First-principles data

| formula | space group | system | lab value | theory | remark | highest Γ-point phonon frequency [1/cm] |
|---|---|---|---|---|---|---|
| CdGa₄P₄Se | R3m | uniaxially strained by +1% along [0001] | - | DFT-r2SCAN | without LO-TO splitting | 370 |
| Ba₂TlSbO₆ | I4/m | - | - | DFT (LDA) | without LO-TO splitting | 706 |
| ordered Cd₀.₅Mg₀.₅S₀.₅Se₀.₅ | P-4m2 | - | - | DFT-r2SCAN | without LO-TO splitting | 353 |
| SiO₂ | R32 | at a pressure of 20 GPa | SiO2 (rutile (stishovite), P42/mnm) at ambient pressure: highest zone-centre phonon = 967 cm⁻¹ (Raman scattering) | DFT-PBEsol | without LO-TO splitting | 1252 |
| VRh | Cmmm | - | - | DFT-r2SCAN | doubtful: the cell may not be fully relaxed; without LO-TO splitting | 327 |
| L12 TiPd₃ | Pm-3m | +3% strain along [111], no Poisson relaxation | - | MEAM (force field) | without LO-TO splitting | 252 |
| ZrNiCuSi₂ | I-4m2 | uniaxially strained by +2.4% along [100] | - | DFT-r2SCAN | without LO-TO splitting | 503 |
| AgAlGeSe₄ | I-4 | - | - | DFT-PBEsol | without LO-TO splitting | 355 |
| SrSiF6 | R-3 | - | - | DFT-PBEsol | doubtful: it relaxed to a cell whose proportions differ from the given one's by over 8%; without LO-TO splitting | 694 |
| Cs4AuHCl2 | P2/m | +1% uniaxial strain along [010] | - | DFT-HSE06 | without LO-TO splitting | 391 |
| ordered Mg₀.₅Hg₀.₅Se | I-42d | uniaxially strained by +2% along [001] | - | PET-OMat-S (machine-learned potential) | without LO-TO splitting | 273 |
| ordered Cd₀.₇₅Hg₀.₂₅Se | P-43m | - | - | DFT-r2SCAN | without LO-TO splitting | 180 |
| YAlF₆ | Fm-3m | (001)-plane biaxial strain: +3% | - | DFT-PBEsol | without LO-TO splitting | 609 |
| B1 CaO | - | (110) biaxial strain, ε_∥ = +2%, ε_⊥ = 0 | unstrained CaO (Fm-3m): highest zone-centre phonon = 311 cm⁻¹ | PET-OMat-S+D3(BJ) (machine-learned potential) | without LO-TO splitting | 259 |
| ordered Sc₀.₇₅In₀.₁₂₅Al₀.₁₂₅N | R3m | - | - | DFT-PBEsol | without LO-TO splitting | 679 |
| ordered YTe₀.₅S₀.₅ | R-3m | - | - | DFT-PBEsol | without LO-TO splitting | 319 |